β-cristobalite SiO2 in I-42d was studied in non-SCC DFTB (tight binding) (remark: without LO-TO splitting), where its highest Γ-point phonon frequency equals 1172 1/cm. Experimentally, SiO2 (P42/mnm) has a highest zone-centre phonon of 966.2 cm⁻¹ (Raman).
Within GGA-PBEsol, Ag2HgPbSe2Te2 in Fmm2 (remark: metallic, and in good metals electrons carry most of the heat; the lattice part leaves out scattering by electrons, so may be too high) is found to have a min. optical phonon freq. at Γ (imag. as negative) of 24.88 1/cm, a mean κ_lat (T = 300 K) of 0.867 W/mK and an average lattice thermal conductivity of the isotopically pure crystal at room temperature of 0.869 W/mK.
Within r²SCAN, Cs3Cu3As2 in R-3m is found to have a hole effective mass (harmonic mean over directions) of 0.997 m_0 and a highest phonon frequency at q = 0 for the cell used in the calculation of 280.7 1/cm.
CaO₂ (calcium peroxide) in C2/c, monoclinic was studied in HSE06+BSE, where its lowest direct exciton binding energy equals 1.990 eV and its refractive index at λ = 589 nm from the Bethe–Salpeter equation equals 1.863. In the lab, CaO2 (tetragonal, I4/mmm) shows a refractive index of 1.895 (at 589 nm).
ZrTi₃N₄O₂ in Amm2, orthorhombic was studied in r²SCAN, where its theoretical band-gap energy equals 1.1 eV.
Ba₂SrB₂O₆ in R3̄m, rhombohedral was studied in GGA-PBEsol (remark: doubtful), where its κ_lat ⊥ c at room temperature equals 1.581 W/mK.
Within HSE, Nb₂CuCS₂ in P3m1, trigonal (P = 10 GPa) is found to have a mean density of states in a window of roughly ±0.2 eV centred on EF of 0.182 states/eV per atom.
Within r²SCAN+D3(BJ), SnMoS₃Te in P3m1, trigonal (P = 4 GPa) is found to have a min. optical phonon freq. at Γ (imag. as negative) of 23.06 1/cm.
Within HSE, K₃TlIn₂I₆ in Cm, monoclinic is found to have a mean Tl–neighbor distance (6 nearest neighbors) of 3.557 angstrom and a mean In–neighbor distance (6 nearest neighbors) of 3.543 angstrom.
Within r²SCAN, Y₂ZnGa in Immm, orthorhombic is found to have a unit-cell parameter a of 5.034 angstrom, a cell parameter along the b axis of 5.039 angstrom, a unit-cell parameter c of 7.132 angstrom, a D_calc of 5.744 g/cm^3, an average nearest-neighbor distance of 3.085 angstrom and a mean Ga–neighbor distance (8 nearest neighbors) of 3.086 angstrom.
Within HSE, Mo₆GeSi₂ in P6̄2m, hexagonal is found to have a formation enthalpy of -0.1 eV atom⁻¹.
Within PET-OMAD-S+D3(BJ) (machine-learned potential), Cu₂ZrSe₃ in C2/m, monoclinic is found to have an average volume per atom of 19 Å³ per atom.